In experiments on BaBe2B2O6 (Fddd), the volume is 10.89 Å³/atom (diffraction). With r2SCAN, we obtain for BaBe2B2O6 (P4_2/nmc, No. 137) an average volume per atom of 10.1 Å3/atom. With r2SCAN+U, we obtain for NiMn2MoO6 (R3, No. 146) (remark: the magnetic order is undecided) a magnetic moment of 0.80 μB per atom. Calculations on Tl6AsCl3 (R-3c) with HSE06 yield a calculated band gap of 0.51 eV. Calculations on AcRhTe (P2_13, No. 198) with r2SCAN yield a magnetic moment of 0.00 μB per atom. With PBE, we obtain for Sm2ZrN3 (C2/m) a crystallographic density Dx of 8.22 g/cm^3, an energy above the lowest-energy combination of other phases of -13 meV/atom and a DOS at EF of 0.19 per eV per atom. With r2SCAN, we obtain for Mg3V2O5 (P2_1/m, No. 11) an E_form of -2.66 eV/atom. Calculations on ScGaAl2O6 (R3) with r2SCAN yield a K0 of 221 GPa. With r2SCAN, we obtain for SrLu2GeO6 (P2_1, No. 4) a magnetic moment of 0.00 μB per atom. Calculations on La3Pd4Ge4 (Immm) with r2SCAN yield a magnetic moment of 0.00 μB per atom. Calculations on Hg2NBr (P6_3/mmc, No. 194) with HSE06 yield a calculated minimum direct band gap of 2.42 eV. With r2SCAN+U+rVV10, we obtain for CoReO4 (C2/m, No. 12) a crystallographic density Dx of 8.12 g/cm^3. With r2SCAN+rVV10, we obtain for In2SiF6 (Fm-3m, No. 225) an average volume per atom of 16.1 Å3/atom.